DFT results

crystal; space group; case; expt.; theory; remark; result
trigonal NaAlTe2; #156; -; -; GGA-PBEsol; -; formation energy -0.43 eV per atom
cubic Lu2Si2O7; #227; -; Lu2Si2O7 (C2/m): Young's modulus = 178 GPa; MACE-MPA-0 (machine-learned potential); -; "shear modulus (Hill average) 119.8 GPa; Young's modulus (Hill average) 305.0 GPa; elastic constant C11 429.6 GPa; elastic constant C12 121.2 GPa; elastic constant C44 101.1 GPa; Poisson's ratio (Hill average) 0.273"
alpha-Mg; -; (11-20) plane strained biaxially by -1.2%; unstrained Mg (hcp, P63/mmc): highest zone-centre phonon = 7.23 THz (290 K, Γ3+ mode, from force-constant fit to measured phonon data); GGA-PBEsol; without LO-TO splitting; highest zone-center phonon 262 cm⁻¹
InN; F-43m; -0.8% biaxial strain in the (001) plane; -; GFN1-xTB (tight binding); -; "energy relative to the unstrained cell 0.739 meV/atom; mean in-plane stress, positive in tension -0.847 GPa"
rosiaite-type SrSb2O6; -; (0001) plane strained biaxially by -2.4%; unstrained SrSb2O6 (P-31m): band gap = 5.0 eV (powder, optical); PBE0@PBE; -; calculated band gap 5.68 eV
tetragonal ordered ZnS0.5Se0.5; #115; -; -; GGA-PBE; without LO-TO splitting; highest zone-center phonon 281 cm⁻¹
CoF2; P42/mnm; -; ordered moment = 2.57 μB (for Co, at a low temperature); PW91+U; -; largest spin moment on one atom 2.743 μB
trigonal Sc2InGaO6; #164; (0001) plane strained biaxially by +1.6%; -; PBE0; -; calculated band gap 4.25 eV
tetragonal YTi2NbO8; #82; lattice fixed to that of YSi2NbO8; -; GGA-PBEsol; -; "mean distance to the nearest neighbour 1.861 Å; mean distance from the Ti site to its 4 nearest neighbours 1.821 Å"
SnGe3SSe3; Pm; +3% uniaxial strain along [001], other dimensions held; -; HSE06@PBE; -; calculated smallest direct gap 1.363 eV
rhombohedral SrZrNi2Sb2; #160; -; -; GGA-PBE; -; formation energy -0.68 eV per atom
rhombohedral InGaAl2P4; #160; (0001) plane strained biaxially by -2%; -; HSE; -; calculated band gap 1.66 eV
thortveitite-type In2Si2O7; -; (100) plane strained biaxially by -1.5%; -; HSE06@PBE; -; calculated band gap 4.94 eV
alpha-Si3N4; -; -; optical gap = 5.6 eV (powder, diffuse reflectance edge); GGA-PBEsol; -; calculated smallest direct gap 4.583 eV
Nb2Si2CGe3; Amm2; -; -; PET-OMat-S (machine-learned potential); without LO-TO splitting; highest zone-center phonon 745 cm⁻¹
Sb2O3; P-3m1; -; Sb2O3 (orthorhombic, Pccn): optical gap = 3.3 eV; GW (G0W0 from PBE); -; calculated smallest direct gap 1.013 eV